DFT results

Q: What does BEEF-vdW give for In4N3Sb in P3m1, trigonal?
A: The volume is 21.0 Å³/atom.

Task: estimate the GGA-PBEsol result for ZrTiPd in P4/nmm, tetragonal ((001) plane strained biaxially by +0.8%).
Answer: volume 17.6 Å³/atom

Q: What does DFT-LDA give for L21 HfCu2Al?
A: The volume is 14.0 Å³/atom.

Task: estimate the MACE-MPA-0 (machine-learned potential) result for MgSc2C in R-3m, rhombohedral.
Answer: volume 18.9 Å³/atom

Q: What does PET-OMat-S (machine-learned potential) give for HfPdAgSn in F-43m, cubic?
A: The volume is 18.8 Å³/atom.

Q: What does r²SCAN give for Ca6S5Se in C2/m, monoclinic (under 4 GPa)?
A: The volume is 22.2 Å³/atom.

Task: estimate the WC result for Nb3Se in Pm-3n, cubic.
Answer: volume 16.9 Å³/atom

Q: What does HSE give for PtNi2Ga in P4/mmm, tetragonal?
A: The volume is 13.0 Å³/atom.

Q: What does HSE06+D3(BJ) give for LaIBr2 in Cmc2_1, orthorhombic (+1% uniaxial strain parallel to [100])?
A: The volume is 32.7 Å³/atom.

Q: What does MACE-MPA-0+D3(BJ) (machine-learned potential) give for K4SiGeAs4 in I222, orthorhombic?
A: The volume is 29.3 Å³/atom.

Q: What does MACE-MPA-0 (machine-learned potential) give for SrMgCuGa in R3m?
A: The volume is 25.2 Å³/atom.

Q: What does PET-OMAD-S (machine-learned potential) give for AlP in P4_2/mnm, tetragonal (-1.5% uniaxial strain parallel to [001])?
A: The volume is 21.3 Å³/atom.

Q: What does SevenNet-0 (machine-learned potential) give for BaTaRuAs2 in I-4m2?
A: The volume is 22.6 Å³/atom.

Q: What does DFT-LDA give for BaGa in R-3m, rhombohedral (+3% uniaxial strain parallel to [11-20])?
A: The volume is 36.6 Å³/atom.

Q: What does BEEF-vdW give for TaRh in P4/mmm?
A: The volume is 16.0 Å³/atom.

Task: estimate the rigid-ion Morse (force field) result for ZnZrO3 in R-3, rhombohedral.
Answer: volume 11.7 Å³/atom

Q: What does SevenNet-l3i5 (machine-learned potential) give for Pd3CuNi2In6 in R-3, rhombohedral?
A: The volume is 19.6 Å³/atom.

Task: estimate the HSE result for HfFe5S6 in P-31m (remark: not the ground state).
Answer: volume 14.4 Å³/atom

Task: estimate the PET-MAD-S 1.6 (machine-learned potential) result for LaAlCl6 in Fm-3m, cubic.
Answer: volume 33.1 Å³/atom

Task: estimate the OFR2 result for RhSi2 in Fm-3m, cubic.
Answer: volume 15.0 Å³/atom

Task: estimate the WC result for Sr2Ag2AsPO8 in Amm2, orthorhombic.
Answer: volume 14.4 Å³/atom

Q: What does HSE give for Fr2MoCuI6 in Fm-3m, cubic (remark: not the ground state)?
A: The volume is 38.8 Å³/atom.

Task: estimate the DFT-LDA result for MgBeSi2P4 in I-4, tetragonal.
Answer: volume 18.3 Å³/atom

Q: What does HSEsol+SOC give for La3In2 in Immm, orthorhombic ((010) plane strained biaxially by -1.2%)?
A: The volume is 30.5 Å³/atom.

Q: What does PET-OMAD-S (machine-learned potential) give for LiVF6 in C2/m, monoclinic (-1.2% uniaxial strain parallel to [001])?
A: The volume is 13.2 Å³/atom.

Task: estimate the GGA-PBEsol result for AgCoP in P4/nmm, tetragonal.
Answer: volume 13.5 Å³/atom

Task: estimate the HSE result for FeAuF6 in R-3, rhombohedral ((10-10) plane strained biaxially by +0.8%).
Answer: volume 14.8 Å³/atom

Q: What does r²SCAN give for In2GaAlP3As in Cm, monoclinic?
A: The volume is 23.5 Å³/atom.

Task: estimate the MACE-MPA-0 (machine-learned potential) result for YZr2N3 in P-3m1, trigonal.
Answer: volume 13.0 Å³/atom

Q: What does HSE give for In2SnS in I-42d (+2.25% uniaxial strain along [110])?
A: The volume is 31.2 Å³/atom.

Measurements on unstrained InP (F-43m) find a volume of 25.27 Å³/atom (diffraction).
Task: estimate the r²SCAN-L result for rock salt InP (-0.75% uniaxial strain parallel to [111]).
Answer: volume 20.8 Å³/atom

Q: What does r²SCAN+D3(BJ) give for Mg2YSbO6 in R-3, rhombohedral?
A: The volume is 12.4 Å³/atom.